Q: What does r2SCAN-L give for CuGaI4 (I-4, no. 82) (pressurized to 2 GPa)?
A: The average volume per atom is 32.9 A^3/atom.
Experiment gives CuGaI4 (I-4) at ambient pressure a volume of 35.91 Å³/atom (diffraction).